Calculated properties

| Formula | Space group | Case | measured | Functional | Remark | Result |
|---|---|---|---|---|---|---|
| AsScSr (100) | P4/nmm, #129 | 19.1 Å thick film | - | DFT (r2SCAN) | - | surface energy 0.84 J/m2 |
| indium(III) nitride | F-43m, #216 | fluorine replacing nitrogen, sublattice concentration 1/16 | - | r²SCAN+D3(BJ)-ATM | - | calculated gap between filled and empty levels 0.000 eV |
| AuPSe4 | P-1, #2 | arsenic replacing phosphorus, sublattice concentration 1/6 | - | rVV10 | - | substitution energy 0.51 eV |
| Cu2Mg4Ni | R-3m, #166 | neutral copper self-interstitial, 28-site supercell | - | DFT (LDA) | - | density of states within about 0.4 eV of the Fermi level 0.365 states/eV per atom |
| Al3MoRu4 | I4/mmm, #139 | - | - | r²SCAN+SOC | doubtful: it includes the strain energy of another functional's geometry | formation energy -0.63 eV/atom |
| Bi2SiTi4 (101) | I4/mcm, #140 | 8.9 Å thick film | - | optB88-vdW | - | density of states within about 0.2 eV of the Fermi level 1.221 states/eV per atom |
| As2GaIn2Sb | P-3m1, #164 | - | - | hybrid DFT (HSE06) | - | density of states within about 0.2 eV of the Fermi level 0.369 states/eV per atom |
| SnTa2W | Ama2, #40 | - | - | MACE-MPA-0 (machine-learned potential) | - | bulk modulus 236 GPa |
| Ni3YZn2 | Cmmm, #65 | neutral oxygen interstitial defect, 36-atom cell, μi = μi(pure element) | - | SCAN+rVV10 | doubtful: it includes the strain energy of another functional's geometry | formation energy -1.96 eV |
| MnSO4 | Cmcm | - | volume = 12.09 Å³/atom (diffraction) | DFT-PBEsol | - | volume 12.0 Å³/atom |
| Co3NiPd4 | P-6m2, #187 | - | - | MACE-MPA-0 (machine-learned potential) | - | shear modulus (Hill average) 64.82 GPa; Young's modulus (Hill average) 172.8 GPa; elastic constant C11 270.8 GPa; elastic constant C12 146.5 GPa; elastic constant C13 102.8 GPa; elastic constant C33 302.8 GPa |
| AlCuHfIr | F-43m, #216 | - | - | DFT-PBEsol | - | lowest optical phonon at the zone centre (negative if imaginary) 99.96 cm⁻¹ |
| Fe2Pt9V | P4/mmm, #123 | neutral antisite vanadium on the iron sublattice, 48-atom cell, μi = μi(pure element) | - | PET-OMat-S (machine-learned potential) | - | formation energy -0.94 eV |
| AuCoCu4Sn6 | C2/m, #12 | - | - | SevenNet-0 (machine-learned potential) | - | bulk modulus 84 GPa |
| In2N4ScY (110) | P4mm, #99 | 4.7 Å thick film | - | HSE12s | - | electron affinity 2.64 eV |
| Ge2Hf2Ti | P4/mbm, #127 | neutral nitrogen interstitial defect, 30-atom cell, μi = μi(pure element) | - | DFT-PBEsol | - | formation energy -3.30 eV |
| Au4Pt4Ti | Cm, #8 | - | - | DFT (r2SCAN) | - | calculated band gap 0.00 eV |
| C8Ta5Ti3 | R3m, #160 | - | - | hybrid DFT (HSE06) | doubtful: it includes the strain energy of another functional's geometry | formation energy -0.88 eV/atom |
| AgIrRu6 | P4/mmm, #123 | neutral silver vacancy, 32-site supercell | - | optPBE-vdW | - | density of states within about 0.4 eV of the Fermi level 1.283 states/eV per atom |
| Ag4In5 | C2/m | (100) surface, 10.0 Å film | - | hybrid DFT (HSE06) | doubtful | density of states within about 0.2 eV of the Fermi level 0.250 states/eV per atom |
| CaLaAgSe3 | P21/m | (001) surface, 17.9 Å film | - | r²SCAN+SOC | doubtful: it includes the strain energy of another functional's geometry | surface energy 0.37 J/m2 |
| In3NiPd | P-3m1, #164 | - | - | DFT (r2SCAN) | - | formation energy -0.38 eV/atom |
| Rh3Zn | P63/mmc, #194 | neutral zinc vacancy, 24-site supercell | - | hybrid DFT (HSE06) | - | density of states within about 0.4 eV of the Fermi level 0.682 states/eV per atom |
| HgMnO3 | R-3, #148 | neutral hydrogen interstitial defect, 30-site supercell | - | hybrid DFT (HSE06) | - | calculated widest gap near the Fermi level 2.059 eV; calculated gap between filled and empty levels 2.059 eV; net spin moment of the cell 1 μB; largest spin moment on one atom 3.426 μB |
| BaSr5O6 | C2/m | (010) surface, 11.0 Å film | - | DFT-PBEsol | - | electron affinity 1.35 eV |
| AsAuO3 (100) | C2/m, #12 | 7.3 Å thick film | - | hybrid DFT (HSE06) | doubtful: it includes the strain energy of another functional's geometry | surface energy 0.50 J/m2 |
| NiYZn3 | P21/m, #11 | - | - | DFT (r2SCAN) | - | elastic Debye temperature 269.6 K |
| ordered Zr0.75Ti1.25CdAu | Pm, #6 | - | - | PET-OMat-S (machine-learned potential) | - | shear modulus (Hill average) 38.82 GPa; Young's modulus (Hill average) 103.2 GPa; highest zone-centre vibration of the computed cell 249.9 cm⁻¹; energy of mixing from Ti2CdAu and Zr2CdAu in the P21/m structure 17.59 meV/atom; Poisson's ratio (Hill average) 0.330; longitudinal speed of sound in a polycrystal 4.026 km/s |
| B2Ba2CaPt7 | C2/m, #12 | neutral antisite calcium on the platinum sublattice (13-fold site), 36-atom cell, μi = μi(pure element) | - | r²SCAN+SOC | doubtful: it includes the strain energy of another functional's geometry | formation energy 1.81 eV |
| ordered Ga2.5Al1.5N3P | Cm, #8 | magnesium replacing aluminum (site 3 of 3), sublattice concentration 1/6 | - | DFT-PBEsol | - | density of states within about 0.4 eV of the Fermi level 0.057 states/eV per atom |
| Ag2Br2HgI2 | P2, #3 | neutral bromine vacancy, 28-site supercell | - | DFT-PBEsol | doubtful: the moment doesn't fit the electron count, so bands are partly filled on this k-mesh | net spin moment of the cell 0.739 μB; largest spin moment on one atom 0.157 μB |
| Si4Y3Zn2 | C2/m, #12 | neutral yttrium self-interstitial, 27-site supercell | - | hybrid DFT (HSE06) | - | density of states within about 0.4 eV of the Fermi level 0.283 states/eV per atom |